## RbNaS (P4/nmm), (100)-oriented surface, 7.0 Å film
TASK results
ionization energy: 3.53 eV

## Ca4Mg (P-421c), (110)-oriented surface, 19.9 Å film
DFT (PBEsol) results
surface energy: 0.47 J m-2

## Fe4Co (Fmmm), (010)-oriented surface, 7.9 Å film
BEEF-vdW results
density of states N(E) averaged over approximately EF ± 0.2 eV: 0.883 states/eV per atom
spin polarisation near the Fermi level: -57.71 %
highest spin moment of any atom: 2.776 μ_B

## MgY2Sn9 (P4/mmm), hafnium replacing yttrium (Hf_Y), 1 in 4
AM05 results
remark: doubtful: it includes the strain energy of another functional's geometry
substitutional energy: 1.79 eV

## VGa3 (I4/mmm), (100) surface, 7.4 Å film
DFT (LDA) results
remark: doubtful: it includes the strain energy of another functional's geometry
surface energy: 1.81 J m-2

## ordered Mg0.25Zn0.75O (C2/m)
DFT (LDA) results
calculated largest gap near EF: 1.563 eV
calculated electronic gap between occupied and empty levels: 1.563 eV
expt.: Mg0.25Zn0.75O (alloy, P63mc): band gap = 3.83 eV (film, optical absorption)

## CaMnNiP2 (I-4m2), (100) surface, 7.5 Å film
DFT (LDA) results
surface energy: 1.88 J m-2

## Mo3Co (Pm-3n)
SevenNet-0 (machine-learned potential) results
bulk modulus B0: 272 GPa